Calculated properties

Task: estimate the B3PW91 result for ordered Hg0.6Zn0.4Te (I-4m2, tetragonal) (+2.4% uniaxial strain along [001]).
Answer: theoretical minimum direct band gap 0.839 eV

Task: estimate the PBE0 result for zinc germanium arsenide (I-42d, tetragonal) (on the lattice of ZnGeP2).
Answer: theoretical minimum direct band gap 2.180 eV
In the lab, unstrained ZnGeAs2 (I-42d) shows a band gap of 1.15 eV.

Task: estimate the PBEsol+D3(BJ)-ATM result for Al2Se5 (I4/m) (-0.5% biaxial strain in the (001) plane).
Answer: theoretical minimum direct band gap 1.932 eV

Q: What does HSE06 hybrid DFT give for hexagonal lanthana (P-3m1, trigonal) (+0.8% biaxial strain in the (10-10) plane)?
A: The theoretical minimum direct band gap is 5.369 eV.
Experimentally, La2O3 (C-form, Ia-3) has an optical gap of 5.6 eV (film, onset of strong absorption, UV absorption edge).

Task: estimate the evGW0@PBEsol result for YSeO3F (P21/m) (-1.5% uniaxial strain along [100]).
Answer: theoretical minimum direct band gap 6.878 eV

Q: What does r2SCAN meta-GGA give for GaAl4P5 (I-4)?
A: The theoretical minimum direct band gap is 2.403 eV.

Task: estimate the GLLB-SC result for KH2N (Cm).
Answer: theoretical minimum direct band gap 5.412 eV

Q: What does HSE06 hybrid DFT give for LaVO4 (I41/a) (at 1.5 GPa)?
A: The theoretical minimum direct band gap is 4.814 eV.

Task: estimate the r2SCAN meta-GGA result for ordered Ga0.6Al0.4As (R3m, rhombohedral).
Answer: theoretical minimum direct band gap 1.285 eV
In experiments on Ga0.6Al0.4As (alloy, F-43m), the band gap is 1.92 eV (film, 296 K, band-edge photoluminescence peak energy, composition by AES).

Q: What does vdW-DF-cx give for Si3GeTe4I4 (P1, triclinic) (-2.25% biaxial strain in the (010) plane)?
A: The theoretical minimum direct band gap is 0.573 eV.

Q: What does DD-RSH-CAM give for MgHgO2 (R-3m) (+2.4% uniaxial strain along [0001])?
A: The theoretical minimum direct band gap is 4.288 eV.

Task: estimate the r2SCAN meta-GGA result for CaMg5P4 (P-3m1, trigonal) (+1.6% biaxial strain in the (0001) plane).
Answer: theoretical minimum direct band gap 2.432 eV